Simulation summary

crystal	symmetry	system	theory	remark	result	experiment
scheelite scandium vanadate	-	+1% biaxial strain in the (110) plane	r2SCAN	-	minimum optical phonon frequency ω_min at the Γ point (imaginary modes negative) 179.6 cm^-1; average ε∞ 5.511; directionally averaged long-wavelength refractive index 2.348	-
Fe₇CoN₂	I4/mmm, tetragonal	-	rev-vdW-DF2	doubtful: it includes the strain energy of another functional's geometry	formation energy from the elements -0.07 eV/atom	-
Ti₃FeRh₂	P4/mmm, tetragonal	on the lattice of Zr3FeRh2	PBEsol	-	density of states within about 0.2 eV of the Fermi energy 1.099 states/eV per atom; spin polarization around the Fermi energy 13.82 %; max. atomic spin moment ms 1.712 Bohr magnetons	-
zinc-blende aluminum arsenide	F4̄3m, cubic	at 6 GPa	LDA	without LO-TO splitting	highest phonon wavenumber at q = 0 (without LO–TO splitting) 390 cm^-1	AlAs (zinc blende, F-43m) at ambient pressure: highest zone-centre phonon = 363 cm⁻¹ (Raman)
ZrIrRhNi	Pmmm, orthorhombic	-	PBEsol+SOC	-	computed band gap Eg 0.00 eV	-
InAl₂GaBAs₅	Cm, monoclinic	+2% biaxial strain in the (001) plane	PBEsol+D3	-	computed band gap Eg 0.53 eV	-
LiThNSe	R3̄m, rhombohedral	-	optPBE-vdW	-	formation energy from the elements -1.80 eV/atom	-
lanthanum niobate	I4₁/amd, tetragonal	-	PBEsol	-	volume 16.2 Å3/atom	LaNbO4 (C2/c): volume = 13.95 Å³/atom (diffraction)
SrCrF₆	P312, trigonal	-	PET-OMat-S (machine-learned potential)	-	minimum optical phonon frequency ω_min at the Γ point (imaginary modes negative) 50.26 cm^-1	-
mercuric bromide	Cmc2₁, orthorhombic	-	HISS	-	computed band gap Eg 3.91 eV	band gap = 3.5 eV
strontium orthogermanate	I4/mmm, tetragonal	+1% biaxial strain in the (001) plane	HSE06+BSE	-	n at 589 nm including e–h interaction 2.049	-
Al4Se3S3	Cm	+1% uniaxial strain along [001]	revPBE0	-	computed band gap Eg 3.08 eV	-
Ta₂TiC₃	Immm, orthorhombic	-	PBEsol	-	EPC constant λ 0.534; mean free path of electrons at 300 K 6.331 nm	-
NbWRhCu	Pmm2	-	PET-OMat-S (machine-learned potential)	-	formation energy from the elements -0.01 eV/atom	-
ordered Pt₂Ge₀.₅Si₀.₅	P4/mmm, tetragonal	-	LDA	-	density of states within about 0.2 eV of the Fermi energy 0.262 states/eV per atom	-
SrCuZnGa₂	I4̄m2, tetragonal	on the lattice of SrAuZnGa2	r²SCAN+SOC	-	density of states within about 0.2 eV of the Fermi energy 0.436 states/eV per atom	-